Task: estimate the PET-OMat-S (machine-learned potential) result for Pb3S2Se (space group C2/c) (-2.4% biaxial strain in the (001) plane, other dimensions held) (remark: without LO-TO splitting).
Answer: highest zone-center phonon 214 cm⁻¹

Q: What does PBEsol give for Ag2O3 (space group Fdd2) (remark: without LO-TO splitting)?
A: The highest zone-center phonon is 577 cm⁻¹.

Task: estimate the PET-MAD-S 1.6 (machine-learned potential) result for ordered CsCuClI0.5Br0.5 (space group Amm2) (+4.5% uniaxial strain along [001], other dimensions held) (remark: without LO-TO splitting).
Answer: highest zone-center phonon 236 cm⁻¹

Q: What does HSE06 give for CuGa5Y (space group P4/mmm) (remark: without LO-TO splitting)?
A: The highest zone-center phonon is 221 cm⁻¹.

Task: estimate the LDA result for ordered Mg0.25Cd0.75S0.75Se0.25 (space group P3m1) (at 1 GPa) (remark: without LO-TO splitting).
Answer: highest zone-center phonon 336 cm⁻¹

Task: estimate the r²SCAN result for CaLaRu2Sn2 (space group P4mm) (+4.5% biaxial strain in the (001) plane) (remark: without LO-TO splitting).
Answer: highest zone-center phonon 195 cm⁻¹

Task: estimate the PBEsol result for Al4As4CdTe (space group R3m) (on the lattice of CdAl4P4Te) (remark: without LO-TO splitting).
Answer: highest zone-center phonon 397 cm⁻¹

Task: estimate the PBEsol result for Ag3InSr2 (space group Cm) (at 1 GPa) (remark: without LO-TO splitting).
Answer: highest zone-center phonon 149 cm⁻¹

Q: What does HSEsol give for AgPtY2 (space group Amm2) (remark: without LO-TO splitting)?
A: The highest zone-center phonon is 187 cm⁻¹.

Task: estimate the r²SCAN result for Ba2AuIn3 (space group Cm) (at 4 GPa) (remark: without LO-TO splitting).
Answer: highest zone-center phonon 153 cm⁻¹

Q: What does MACE-MPA-0 (machine-learned potential) give for TiNiGa (space group P-62m) (-0.5% biaxial strain in the (10-10) plane) (remark: without LO-TO splitting)?
A: The highest zone-center phonon is 245 cm⁻¹.

Task: estimate the HSE06 result for CdCu2Se4Si (space group Pmn21) (remark: without LO-TO splitting).
Answer: highest zone-center phonon 428 cm⁻¹

Q: What does CHGNet 0.3.0 (machine-learned potential) give for Al3NiW2 (space group R-3m) (-1.5% uniaxial strain along [0001]) (remark: without LO-TO splitting)?
A: The highest zone-center phonon is 487 cm⁻¹.

Q: What does PET-MAD-S 1.6 (machine-learned potential) give for AlHfIr2Sr (space group I-4m2) (remark: without LO-TO splitting)?
A: The highest zone-center phonon is 294 cm⁻¹.

Q: What does PET-MAD-S 1.6 (machine-learned potential) give for ordered Mg0.2Hg0.4Zn0.4Se (space group I-4m2) (remark: without LO-TO splitting)?
A: The highest zone-center phonon is 319 cm⁻¹.

Task: estimate the LDA result for orthorhombic SiS2 (space group Ibam) (-3% uniaxial strain along [100]) (remark: doubtful: it relaxed to a cell whose proportions differ from the given one's by over 8%; without LO-TO splitting).
Answer: highest zone-center phonon 622 cm⁻¹
Experimentally, unstrained SiS2 (bulk chain structure of edge-sharing tetrahedra, Ibam) has a highest zone-centre phonon of 630 cm⁻¹ (Raman).